[revPBE] cubic CaZrO3 in Pm-3m: volume = 14.4 Å³/atom; vs measured: volume 12.99 Å³/atom (diffraction)
[vdW-DF3-opt2] matlockite-type LaOCl: volume = 19.2 Å³/atom; vs measured: volume 19.46 Å³/atom (diffraction)